DFT results

crystal & symmetry & system & method & remark & result & observed \\
\hline
tetragonal CsRbOsO$_{4}$ & I$\bar{4}$ & - & DFT-PBEsol & - & a-axis lattice constant 6.631 Å; cell parameter along the c axis 8.380 Å; crystal density 4.259 g/cm3; average nearest-neighbour interatomic distance 2.104 Å & - \\
In2Tl2Al3Bi7 & R3m & - & DFT-r2SCAN & - & average volume per atom 36.5 Å³/atom & - \\
tetragonal Cs$_{3}$ReO$_{4}$ & I$\bar{4}$2m & - & DFT (LDA) & doubtful: it includes the strain energy of another functional's geometry & formation energy from the elements -1.90 eV atom⁻¹ & - \\
tetragonal PrMnTiSn$_{2}$ & I$\bar{4}$m2 & - & DFT-PBEsol & doubtful & crystal density 7.305 g/cm3; average nearest-neighbour interatomic distance 2.817 Å; a-axis lattice constant 4.167 Å; cell parameter along the c axis 12.60 Å; average of the 16 shortest interatomic distances from the Pr site 3.525 Å & - \\
rhombohedral Ti$_{3}$NbB$_{4}$ & R$\bar{3}$m & - & DFT-PBEsol & - & average volume per atom 11.5 Å³/atom & - \\
LaZrSbO6 & P312 & - & DFT-r2SCAN & - & average volume per atom 14.5 Å³/atom & - \\
β-cristobalite silicon(IV) oxide & I$\bar{4}$2d & (100) plane strained biaxially by -2.4% & DFT-PBEsol & - & calculated band gap 5.96 eV & unstrained SiO2 (quartz, P3121): band gap = 9.0 eV (approximate) \\
monoclinic In$_{2}$AlPAs$_{2}$ & Pm & uniaxial strain ∥ [001]: +1% & DFT-r2SCAN & - & maximum distance from Al to its first-shell neighbors 2.556 Å; ⟨ε$_{⊥}$⟩ -0.216 % & - \\
tetragonal CoNiAgAl$_{3}$ & P4mm & - & TM & - & calculated band gap 0.00 eV & - \\
monoclinic C$_{7}$H$_{5}$P & Pc & - & r²SCAN+D3(BJ) & - & crystal density 1.290 g/cm3; average nearest-neighbour interatomic distance 1.164 Å; a-axis lattice constant 3.885 Å; lattice constant b 5.711 Å; cell parameter along the c axis 13.96 Å; ∠(a, c) of the conventional cell 93.78 degrees & - \\
Fr3KBr4 & Cmmm & +3% uniaxial strain along [010], other dimensions held & v2-sregTM & - & electron band mass 0.38 m_0 & - \\
VO & I-4m2 & - & rSCAN & doubtful: it includes the strain energy of another functional's geometry & formation energy from the elements -1.92 eV atom⁻¹ & VO (Fm-3m): formation enthalpy = -426.38 kJ/mol \\
hexagonal Y$_{6}$CoBiSb & P$\bar{6}$ & (10$\bar{1}$0) plane strained biaxially by +1% & DFT-r2SCAN & - & average volume per atom 27.7 Å³/atom & - \\
chalcopyrite copper thiogallate & - & uniaxial strain ∥ [100]: +0.75% & DFT-PBEsol & - & average volume per atom 18.3 Å³/atom & unstrained CuGaS2 (I-42d): volume = 18.72 Å³/atom (diffraction) \\
Pb2Mg2SSe3 & P4mm & at 6 GPa & DFT-HSE06 & - & a-axis lattice constant 4.017 Å; cell parameter along the c axis 11.15 Å; crystal density 6.755 g/cm3; average nearest-neighbour interatomic distance 2.628 Å; shortest S–neighbor distance in the first coordination shell 2.499 Å; maximum distance from S to its first-shell neighbors 2.499 Å & - \\
monoclinic Mg$_{2}$Cu$_{4}$SiGeS$_{6}$Se$_{2}$ & Cm & - & LAK & - & direction-averaged hole mass m$_{h}$ (harmonic mean) 0.728 m_0 & - \\
beta-beryllium monoxide & - & (001) plane strained biaxially by -0.5% & Tersoff (force field) & - & lowest zone-center optical phonon frequency (negative if imaginary) 178.9 1/cm & - \\
orthorhombic Nb$_{5}$Pb & Cmmm & - & PET-MAD-S 1.6 (machine-learned potential) & - & modulus of rigidity (Hill average) 40.31 GPa; Young's modulus (Voigt–Reuss–Hill average) 110.3 GPa; Poisson's ratio ν$_{H}$ in the Hill approximation 0.368; polycrystalline longitudinal sound velocity 4.438 km s⁻¹; transverse sound velocity v$_{t}$ of the polycrystalline aggregate 2.029 km s⁻¹; Debye characteristic temperature from elastic data 255.2 K & - \\
tetragonal AgCuAlInSe$_{4}$ & I$\bar{4}$ & - & PBEsol+U & - & average volume per atom 24.1 Å³/atom & - \\
orthorhombic TiAl$_{2}$ & Pmmn & - & DFT-r2SCAN & - & maximum distance from Ti to its first-shell neighbors 3.084 Å & - \\
hexagonal YPt$_{2}$Zn$_{3}$ & P6/mmm & - & DFT-r2SCAN & - & calculated band gap 0.00 eV & - \\
cubic Ti$_{3}$GeO & Pm$\bar{3}$m & - & optB88-vdW & doubtful: it includes the strain energy of another functional's geometry & formation energy from the elements -1.35 eV atom⁻¹ & - \\
orthorhombic TaIr$_{3}$ & Pmmn & - & PET-OMat-S (machine-learned potential) & - & Debye characteristic temperature from elastic data 371.3 K & - \\
FePt4Zn & P4/mmm & -4.5% biaxial strain in the (001) plane & SCAN+rVV10 & - & calculated band gap 0.00 eV & - \\